First-principles data

Compound & Space group & Functional & V/N [A^3/atom] & experiment \\
\hline
Mn$_{2}$WF$_{7}$ & C2, No. 5 & r2SCAN+U & 13.6 & - \\
Hg2OS & P1 & r2SCAN+rVV10 & 20.8 & - \\
Sn$_{2}$NbSiS$_{6}$ & P1, No. 1 & r2SCAN+rVV10 & 22.6 & - \\
BeIn$_{2}$Al$_{6}$SiN$_{10}$ & P1, No. 1 & HSE06 hybrid DFT & 10.8 & - \\
Bi & P-3m1 & r2SCAN+rVV10 & 38.0 & Bi (R-3m): volume = 34.99 Å³/atom (4 K, diffraction) \\
V$_{2}$MnBiPo$_{2}$ & P$\bar{3}$m1, No. 164 & r2SCAN+rVV10 & 24.8 & - \\
CoPd$_{7}$S$_{2}$ & P1, No. 1 & r2SCAN meta-GGA & 14.6 & - \\
Ba$_{2}$Sc$_{2}$Te$_{5}$ & C2/m, No. 12 & r2SCAN meta-GGA & 36.6 & - \\
InTiO$_{3}$ & P$\bar{3}$1m, No. 162 & r2SCAN+U & 15.6 & - \\
BiCr2O5 & P212121 & r2SCAN meta-GGA & 11.8 & - \\
Al2RuO6 & Pbcn & r2SCAN meta-GGA & 9.3 & - \\
Co$_{3}$H$_{2}$ & P$\bar{3}$1c, No. 163 & r2SCAN meta-GGA & 7.2 & - \\
K4RuO4 & I4/m & r2SCAN meta-GGA & 18.8 & - \\
MnWSiS$_{6}$ & Pm, No. 6 & r2SCAN+rVV10 & 18.2 & - \\
NiSbO(PO$_{4}$) & P$\bar{1}$, No. 2 & r2SCAN+U+rVV10 & 11.8 & - \\
LuZrCN & R3m & r2SCAN meta-GGA & 13.2 & - \\
MgTe & F-43m & r2SCAN meta-GGA & 33.8 & MgTe (P63mc): volume = 32.42 Å³/atom (diffraction) \\
MgMoCo & Pc, No. 7 & r2SCAN meta-GGA & 16.2 & - \\
Li$_{3}$GeS$_{2}$ & P2/m, No. 10 & r2SCAN meta-GGA & 17.9 & - \\
ordered Sb$_{2}$Se$_{2.5}$S$_{0.5}$ & P2$_{1}$/m, No. 11 & r2SCAN+rVV10 & 27.4 & - \\
SrCuMn$_{2}$O$_{5}$ & P1, No. 1 & r2SCAN+U & 11.8 & - \\
ordered Sn$_{0.7}$Ge$_{0.3}$ & P2$_{1}$, No. 4 & r2SCAN meta-GGA & 31.3 & - \\
Tc$_{3}$HfCu$_{3}$CaO$_{12}$ & R$\bar{3}$, No. 148 & HSE06 hybrid DFT & 10.8 & - \\
Tc(NH$_{3}$)$_{2}$O(OH)$_{2}$ & C2, No. 5 & r2SCAN+rVV10 & 7.8 & - \\